* Fe$_9$PtPd$_2$ [Cmmm], +1.8% shear strain between [100] and [010]: GGA-PBEsol density of states within about 0.4 eV of the Fermi level 1.125 states/eV per atom, spin polarisation near the Fermi level -45.41 %, largest spin moment on one atom 2.646 μB, energy relative to the unstrained cell 0.244 meV/atom, shear stress 0.307 GPa
* GeSSe [Cc], -2% uniaxial strain along [001]: GGA-PBE longest distance from Se to its first shell of neighbours 2.397 Å, mean transverse strain 0.657 %
* hexagonal CrSi$_2$: HSE calculated band gap 1.3 eV [measured: band gap = 0.35 eV]
* cubic perovskite CsPbBr$_3$, -1.2% uniaxial strain along [110]: GGA-PBE volume 43 Å³/atom [measured: unstrained CsPbBr3 (Pm-3m): volume = 40.45 Å³/atom (diffraction)]
* BaGaBO$_3$Cl$_2$ [P6$_3$/m]: SevenNet-l3i5+D3(BJ) (machine-learned potential) shear modulus (Hill average) 19.00 GPa, Young's modulus (Hill average) 49.70 GPa, elastic constant C11 142.7 GPa, elastic constant C12 63.58 GPa, elastic constant C13 20.83 GPa, elastic constant C33 28.59 GPa
* GaIn2N3 [P3m1]: GGA-PBE (remark: doubtful: the gap is so narrow that the bands may be crossed or inverted) calculated band gap 0.1 eV
* rhombohedral double perovskite Ba$_2$BiTaO$_6$: PBE0@PBE calculated band gap 4.5 eV [measured: Ba2BiTaO6 (R-3): band gap = 3.2 eV (film, 40 nm, optical absorption)]
* MgZn2-type ScFe$_2$, -1% biaxial strain in the (10-10) plane: PET-OMat-S (machine-learned potential) energy relative to the unstrained cell 1.736 meV/atom, mean in-plane stress, positive in tension -1.997 GPa
* Al$_3$AsSb$_2$ [Imm2]: PET-OMat-S (machine-learned potential) lowest optical phonon at the zone centre (negative if imaginary) 65.76 cm⁻¹
* AuIn$_2$Sn$_2$Sb [R3m]: PET-MAD-S 1.6 (machine-learned potential) lowest optical phonon at the zone centre (negative if imaginary) 32.13 cm⁻¹
* Ca3MnO4 [P4/mmm]: GGA-PBEsol (remark: not the ground state) bulk modulus 122 GPa
* rocksalt NdS, +1% biaxial strain in the (001) plane: GGA-PBE magnetic moment 1.8 μB/atom
* stishovite (SiO2) [P42/mnm], at 4 GPa: r²SCAN calculated band gap 6.7 eV [measured: SiO2 (P42/mnm) at ambient pressure: optical gap = 8.75 eV (single crystal, 290 K, optical absorption threshold)]
* A15 Ti$_3$Ir [Pm-3n]: GGA-PBEsol volume 15 Å³/atom [measured: volume = 15.71 Å³/atom (diffraction)]
* MgCdZn$_2$O$_4$ [Amm2]: PBEsol+D3 calculated band gap 0.7 eV
* t-ZrO$_2$: PET-OMat-S+D3(BJ) (machine-learned potential) elastic constant C44 33.78 GPa, Poisson's ratio (Hill average) 0.318 [measured: Poisson's ratio = 0.31 (tetragonal, TZP ceramic)]
* Cu$_3$Mn$_3$BiSb$_2$ [P3m1]: GGA-PBE (remark: doubtful: it includes the strain energy of another functional's geometry) formation energy 0.2 eV/atom
* Fe$_2$IrPd [P4/mmm], -1.6% biaxial strain in the (001) plane: GGA-PBE strain normal to the (001) plane 1.746 %
* GaGe11 [Cm]: PET-MAD-S 1.6 (machine-learned potential) (remark: doubtful: it relaxed to a cell whose proportions differ from the given one's by over 8%) volume 19 Å³/atom
* InHgO [Cmme]: GGA-PBEsol (remark: doubtful) density 9.248 g/cm³, mean distance from the Hg site to its 2 nearest neighbours 2.137 Å
* NaLaVO$_4$ [I4mm], +5.4% shear strain between [001] and [100]: GGA-PBE calculated band gap 0.0 eV
* Sn2GeSi [Pm], -1% uniaxial strain along [001]: GGA-PBE longest distance from Ge to its first shell of neighbours 2.726 Å, mean transverse strain 0.189 %
* Pb$_2$SSe [R-3m]: DFT-LDA volume 26 Å³/atom
* MnPtSe$_2$ [P-3m1]: DFT-LDA density of states within about 0.4 eV of the Fermi level 0.710 states/eV per atom, largest spin moment on one atom 2.958 μB
* Mn$_8$Ni$_6$P$_7$ [P-6]: GGA-PBE formation energy -0.5 eV/atom
* SnPbS$_2$ [P4/mmm]: DFT-LDA volume 24 Å³/atom
* β-Si$_3$N$_4$, started as P63: SevenNet-l3i5 (machine-learned potential) formation energy -1.1 eV/atom [measured: formation enthalpy = -828 kJ/mol (powder, 298.15 K, fluorine combustion calorimetry)]
* nitratine (NaNO$_3$) [R-3c], at 2 GPa: DFT-LDA electron effective mass 2.48 m_e
* stannite-type Cu$_2$MnSnS$_4$: MS2 volume 20 Å³/atom
* BaSrOS [P4/mmm]: MACE-MPA-0+D3(BJ) (machine-learned potential) (remark: without LO-TO splitting) highest zone-center phonon 228 cm-1
* Li$_5$Cl$_4$Br [I4/mmm], at 4 GPa: PET-OMAD-S (machine-learned potential) (remark: without LO-TO splitting) highest zone-center phonon 407 cm-1 [measured: LiBr0.2Cl0.8 (alloy, Fm-3m): highest zone-centre phonon = 189 cm⁻¹ (film, 295 K, far-infrared transmission minimum)]
* MgPdO$_2$ [R-3m]: r²SCAN (remark: without LO-TO splitting) highest zone-center phonon 495 cm-1